Simulation summary

We ran SCAN on B1 LiH and found that its mean atomic volume is 8 Å^3/atom. When LiH (Fm-3m) is measured, the volume is 8.45 Å³/atom (diffraction).
When InAs [Pa3̄] is calculated with LDA, the mean atomic volume is 25 Å^3/atom. In experiments on InAs (F-43m), the volume is 27.79 Å³/atom (diffraction).
When PbSi4C3Ge2 [R3m] (at 4 GPa) is calculated with rev-vdW-DF2, the mean atomic volume is 15 Å^3/atom.
We ran r²SCAN on pyrite-type NiAs₂ and found that its mean atomic volume is 16 Å^3/atom. Experimentally, it has a volume of 16.01 Å³/atom (diffraction).
When ordered CdS₀.₆Se₀.₄ [R3m] (ε_biax = +1% in the (0001) plane) is calculated with Stillinger-Weber (force field), the mean atomic volume is 26 Å^3/atom.
When Ti₃Co₃Ge₂Si [P6̄] (ε_biax = +1.5% in the (101̄0) plane) is calculated with PBEsol, the mean atomic volume is 13 Å^3/atom.
When InAl₃P₂As₂ [Pmm2] is calculated with PBE, the mean atomic volume is 23 Å^3/atom.
When Ga₃AlPAs₃ [Amm2] (under uniaxial strain of +1.6% in the [010] direction) is calculated with GFN1-xTB (tight binding), the mean atomic volume is 23 Å^3/atom.
We ran PBE on Tl₄AgScH₈ [Cmmm] and found that its mean atomic volume is 17 Å^3/atom.
We ran PBE on Zr₂Al [I4/mcm] and found that its mean atomic volume is 21 Å^3/atom.
We ran SevenNet-l3i5 (machine-learned potential) on C15 ScIr₂ [Fd3̄m] and found that its mean atomic volume is 17 Å^3/atom. As measured, ScIr2 (Fd-3m) has a volume of 16.53 Å³/atom (diffraction).
When GaAlO₃ [R3c] (ε_biax = -0.5% in the (0001) plane) is calculated with LDA, the mean atomic volume is 9 Å^3/atom.
We ran PBE+D3(BJ) on WZ GaAs and found that its mean atomic volume is 23 Å^3/atom. Experimentally, GaAs (F-43m) has a volume of 22.59 Å³/atom (diffraction).
When Ni₆MnO₈ [R3̄m] (ε_biax = +1% in the (0001) plane) is calculated with PBE, the mean atomic volume is 10 Å^3/atom. In the lab, unstrained Ni6MnO8 (Fm-3m) shows a volume of 9.60 Å³/atom (diffraction).
We ran PET-OMat-S (machine-learned potential) on ordered InP₀.₂Sb₀.₈ [R3m] and found that its mean atomic volume is 34 Å^3/atom.
When TiWO₅ [I4mm] is calculated with MACE-MPA-0 (machine-learned potential), the mean atomic volume is 18 Å^3/atom.